Q: What does DFT-LDA give for the Ga(In) (q = 0) defect in ordered In₀.₂₅Ga₀.₇₅P (P4̄m2, No. 115) (32-atom simulation cell, with respect to the elemental phases) (remark: doubtful: it includes the strain energy of another functional's geometry)?
A: The defect formation energy is -0.27 eV.

Task: estimate the vdW-DF-C09 result for the (100) surface of CaAu₂Zn₅ (Immm, No. 71) (film thickness 9.5 Å).
Answer: electronic density of states near the Fermi level (within about 0.2 eV) 0.460 states/eV per atom

Task: estimate the r²SCAN result for Cs₄CuAg₃O₄ (Fmm2, No. 42) (remark: doubtful).
Answer: orientationally averaged effective hole mass (harmonic average) 3.539 m_e

Q: What does HSEsol give for the Sc(W) defect in a sheet of WSe₂ (doped with 14.3% scandium) (remark: doubtful)?
A: The theoretical largest spacing between adjacent energy levels near the Fermi level is 0.905 eV, the total magnetic moment per cell is 0.500 Bohr magnetons and the maximum local spin moment is 0.062 Bohr magnetons.

Task: estimate the PBEsol+D3(BJ) result for the (100) surface of ordered Mg₀.₄Cd₀.₆Te (I4̄m2, No. 119) (film thickness 4.6 Å) (remark: doubtful: it includes the strain energy of another functional's geometry).
Answer: γ_surf 0.49 J m-2

Task: estimate the MACE-MPA-0 (machine-learned potential) result for In substituting for Sn (next to 1 Ge and 3 Sn) in Sn5Ge7 (P3) (1 in 15).
Answer: ΔE_sub 0.34 eV

Q: What does r²SCAN give for the (101̄1) surface of WN₂ (P6₄22, No. 181) (film thickness 7.9 Å)?
A: The theoretical E_gap is 0.69 eV.

Task: estimate the r²SCAN result for CaIn2Zn4 (I4/mmm).
Answer: mean atomic volume 20.4 Å³/atom

Task: estimate the GGA-PBEsol result for the (100) surface of ScGe₂ (Cmcm, No. 63) (film thickness 5.8 Å).
Answer: electronic density of states near the Fermi level (within about 0.2 eV) 0.770 states/eV per atom

Task: estimate the GGA-PBEsol result for CoAg3Cu2 (P3m1).
Answer: formation energy per atom 0.21 eV/atom

Q: What does HSE give for the Be(Mg) (q = 0) defect in MgBeZn₂O₄ (I4̄2m, No. 121) (40-atom simulation cell, with respect to the elemental phases) (remark: doubtful: it includes the strain energy of another functional's geometry)?
A: The defect formation energy is 0.52 eV.

Q: What does HSE give for K2NiF4-type K₂ZnF₄?
A: The mean atomic volume is 15.7 Å³/atom.
In the lab, it shows a volume of 15.42 Å³/atom (diffraction).

Q: What does r²SCAN give for the Mn(Pb) defect in pyrite-type PbO₂ (site fraction 1/8)?
A: The total magnetic moment per cell is 3 Bohr magnetons and the maximum local spin moment is 2.744 Bohr magnetons.

Task: estimate the PET-OMat-S (machine-learned potential) result for the P(Al) (q = 0) defect (site 1 of 2) in Ga₃Al₃PAs₅ (Pmm2, No. 25) (24-atom simulation cell, with respect to the elemental phases).
Answer: defect formation energy 2.58 eV

Task: estimate the rVV10 result for a two-dimensional crystal of MnC₂O₆ (R3̄, No. 148) (2L).
Answer: cleavage energy E_cl 0.33 J m-2

Task: estimate the HSE result for Ti substituting for Ca in Ca2PdIn8 (P4/mmm) (12.5% Ti).
Answer: electronic density of states near the Fermi level (within about 0.4 eV) 0.382 states/eV per atom